Simulation summary

Formula  Space group  System  Theory  Remark  Result  experiment
orthorhombic HfGeO4  Cmmm  +3% (001) biaxial strain  PBEsol on HSE06 bands + spin-orbit coupling  -  μn (directional avg., T = 300 K) 190.0 cm²/(V s); average in-plane electron mobility at room temperature (strain plane) 160.8 cm²/(V s); μe at room temperature (⊥ strained plane) 248.2 cm²/(V s)  -
rhombohedral Sn2SrN2  R-3m  -  PBEsol on HSE06 bands + spin-orbit coupling  -  μn (directional avg., T = 300 K) 121.4 cm²/(V s); electron mobility (⊥ c, 300 K) 138.6 cm²/(V s); c-axis electron mobility at room temperature 86.98 cm²/(V s); directionally averaged hole mobility at room temperature 51.49 cm²/(V s); basal-plane hole mobility at room temperature 28.36 cm²/(V s); hole drift mobility μp (∥ c, T = 300 K) 97.76 cm²/(V s)  -
monoclinic AlGaSc2N4  P2/m  uniaxially strained by +2% along [100]  PBEsol on HSE06 bands + spin-orbit coupling  -  μn (directional avg., T = 300 K) 268.4 cm²/(V s); electron mobility μe in the loading direction at room temperature 287.1 cm²/(V s); average μe perpendicular to the stress direction at room temperature 259.1 cm²/(V s); directionally averaged hole mobility at room temperature 129.6 cm²/(V s); longitudinal hole mobility μh (along the stress, T = 300 K) 265.7 cm²/(V s); average μh normal to the stress axis at room temperature 61.59 cm²/(V s)  -
ZrSnO4  Cmmm  -  PBEsol on HSE06 bands + spin-orbit coupling  -  μn (directional avg., T = 300 K) 177.6 cm²/(V s)  -
Mg3ZnO4  P4/mmm  -1.5% uniaxial strain along [100]  PBEsol on HSE06 bands + spin-orbit coupling  -  μn (directional avg., T = 300 K) 252.3 cm²/(V s); electron mobility μe in the loading direction at room temperature 265.1 cm²/(V s); average μe perpendicular to the stress direction at room temperature 245.9 cm²/(V s)  -
zinc-blende GaAs  F-43m  +3% uniaxial strain along [001]  PBEsol on HSE06 bands + spin-orbit coupling  -  μn (directional avg., T = 300 K) 10220 cm²/(V s); electron mobility μe in the loading direction at room temperature 9673 cm²/(V s); average μe perpendicular to the stress direction at room temperature 10490 cm²/(V s); directionally averaged hole mobility at room temperature 770.1 cm²/(V s); longitudinal hole mobility μh (along the stress, T = 300 K) 485.0 cm²/(V s); average μh normal to the stress axis at room temperature 912.7 cm²/(V s)  unstrained GaAs (ZnS type, F-43m): electron mobility = 8500 cm²/(V s); unstrained GaAs (zincblende, F-43m): hole mobility = 400 cm²/(V s) (300 K, pure)
rhombohedral GaBP2  R3m  uniaxially strained by -1.5% along [1-100]  PBEsol on HSE06 bands + spin-orbit coupling  -  μn (directional avg., T = 300 K) 758.2 cm²/(V s); electron mobility μe in the loading direction at room temperature 548.2 cm²/(V s); average μe perpendicular to the stress direction at room temperature 863.2 cm²/(V s); directionally averaged hole mobility at room temperature 816.4 cm²/(V s); longitudinal hole mobility μh (along the stress, T = 300 K) 1496 cm²/(V s)  -
defect stannite ZnIn2Se4  I-42m  -  PBEsol on HSE06 bands + spin-orbit coupling  -  μn (directional avg., T = 300 K) 587.6 cm²/(V s); electron mobility (⊥ c, 300 K) 627.9 cm²/(V s); c-axis electron mobility at room temperature 507.0 cm²/(V s); directionally averaged hole mobility at room temperature 89.11 cm²/(V s); basal-plane hole mobility at room temperature 100.6 cm²/(V s); hole drift mobility μp (∥ c, T = 300 K) 66.06 cm²/(V s)  ZnIn2Se4 (I-4): electron mobility = 35 cm²/(V s) (298 K, n-type, rough guide value); ZnIn2Se4 (defect chalcopyrite, I-4): electron mobility = 35 cm²/(V s) (298 K)
wurtzite BeS  -  -  PBEsol on HSE06 bands + spin-orbit coupling  doubtful  μn (directional avg., T = 300 K) 540.0 cm²/(V s); electron mobility (⊥ c, 300 K) 443.9 cm²/(V s)  -
K2LiAs  R3m  -  PBEsol on HSE06 bands + spin-orbit coupling  -  μn (directional avg., T = 300 K) 254.8 cm²/(V s); electron mobility (⊥ c, 300 K) 258.3 cm²/(V s); c-axis electron mobility at room temperature 247.9 cm²/(V s); directionally averaged hole mobility at room temperature 10.11 cm²/(V s); basal-plane hole mobility at room temperature 14.83 cm²/(V s); hole drift mobility μp (∥ c, T = 300 K) 0.677 cm²/(V s)  -
tetragonal Ca2SeTe  P4/mmm  -  PBEsol on HSE06 bands + spin-orbit coupling  -  μn (directional avg., T = 300 K) 62.89 cm²/(V s); electron mobility (⊥ c, 300 K) 73.86 cm²/(V s); c-axis electron mobility at room temperature 40.96 cm²/(V s); directionally averaged hole mobility at room temperature 50.30 cm²/(V s); basal-plane hole mobility at room temperature 57.17 cm²/(V s); hole drift mobility μp (∥ c, T = 300 K) 36.56 cm²/(V s)  -
zinc-blende AlAs  F-43m  +2.4% shear strain between [001] and [110]  PBEsol on HSE06 bands + spin-orbit coupling  -  μn (directional avg., T = 300 K) 456.7 cm²/(V s); directionally averaged hole mobility at room temperature 321.3 cm²/(V s)  AlAs (F-43m): electron mobility = 280 cm²/(V s) (300 K, weak doping limit); unstrained AlAs (zincblende, F-43m): hole mobility = 105 cm²/(V s)
Ga3AlN4  I-42m  -  PBEsol on HSE06 bands + spin-orbit coupling  -  μn (directional avg., T = 300 K) 1237 cm²/(V s); electron mobility (⊥ c, 300 K) 1262 cm²/(V s); c-axis electron mobility at room temperature 1187 cm²/(V s); electron mobility μe in the loading direction at room temperature 1187 cm²/(V s); average μe perpendicular to the stress direction at room temperature 1262 cm²/(V s)  Al0.25Ga0.75N (alloy, amorphous): electron mobility = 63.1 cm²/(V s) (film, 4.6e+10 carriers per cm³, Hall mobility, undoped, pulsed laser deposited)
chalcopyrite ZnSiP2  I-42d  -  PBEsol on HSE06 bands + spin-orbit coupling  -  μn (directional avg., T = 300 K) 602.4 cm²/(V s); electron mobility (⊥ c, 300 K) 767.3 cm²/(V s); c-axis electron mobility at room temperature 272.7 cm²/(V s); directionally averaged hole mobility at room temperature 369.1 cm²/(V s); basal-plane hole mobility at room temperature 340.7 cm²/(V s); hole drift mobility μp (∥ c, T = 300 K) 425.9 cm²/(V s)  electron mobility = 100 cm²/(V s) (chalcopyrite), electron mobility = 100 cm²/(V s) (n-type, 1e17-1e18 cm-3), hole mobility = 25 cm²/(V s) (295 K)
CuPt-ordered AlGaAs2  -  -  PBEsol on HSE06 bands + spin-orbit coupling  doubtful  μn (directional avg., T = 300 K) 3865 cm²/(V s); electron mobility (⊥ c, 300 K) 4311 cm²/(V s); c-axis electron mobility at room temperature 2975 cm²/(V s); directionally averaged hole mobility at room temperature 243.9 cm²/(V s); basal-plane hole mobility at room temperature 253.5 cm²/(V s); hole drift mobility μp (∥ c, T = 300 K) 224.7 cm²/(V s)  -
CdZnS2  P-4m2  at 1.5 GPa  PBEsol on HSE06 bands + spin-orbit coupling  -  μn (directional avg., T = 300 K) 427.0 cm²/(V s); electron mobility (⊥ c, 300 K) 426.3 cm²/(V s); c-axis electron mobility at room temperature 428.5 cm²/(V s); directionally averaged hole mobility at room temperature 47.70 cm²/(V s); basal-plane hole mobility at room temperature 49.06 cm²/(V s); hole drift mobility μp (∥ c, T = 300 K) 44.98 cm²/(V s)  -